DFT results

zinc-blende cadmium(II) telluride [F-43m, #216], +1.2% equibiaxial strain in (001); bond-order (force field) (remark: without LO-TO splitting); top optical phonon: 183 cm⁻¹ [experiment: unstrained CdTe (F-43m): highest zone-centre phonon 141 cm⁻¹ (Raman scattering)]
orthorhombic MnFePt2Ni4 [Pmmm, #47]; PBEsol; density of states within about 0.2 eV of the Fermi level: 0.767 states/eV per atom; spin polarisation near the Fermi level: -18.59 %; largest spin moment on one atom: 3.258 μB
tetragonal TaWCo6 [P4/mmm, #123]; PET-OMat-S (machine-learned potential); lowest optical phonon at the zone centre (negative if imaginary): 121.0 cm⁻¹
berlinite-type gallium(III) phosphate, at a pressure of 16 GPa; LDA; static permittivity: 8.7 [experiment: GaPO4 (P3121) at ambient pressure: static permittivity 6.1 (along a, constant stress)]
β-Ge3N4 [P63/m], +3% biaxial strain in the (0001) plane, other dimensions held; PBEsol; static permittivity: 10.4 [experiment: Ge3N4 (phase not stated): static permittivity 6.5 (film)]
tetragonal SrPd2Ge2 [I4/mmm, #139], at a pressure of 8 GPa; revTPSS; density of states within about 0.2 eV of the Fermi level: 0.566 states/eV per atom
trigonal Cd2SeTe [P3m1, #156]; r2SCAN+rVV10; volume: 31.4 Å³ per atom
rhombohedral Ge5Si3 [R3m, #160], (0001)-plane biaxial strain: +3%, cell clamped out of plane; LDA (remark: doubtful); energy relative to the unstrained cell: 22.68 meV/atom